C3H16N2O8P2 (C2/c): calculated and measured properties

Volume. Calculations give 7.78 Å³/atom with r2SCAN+rVV10. Experiment gives 8.12 Å³/atom (diffraction).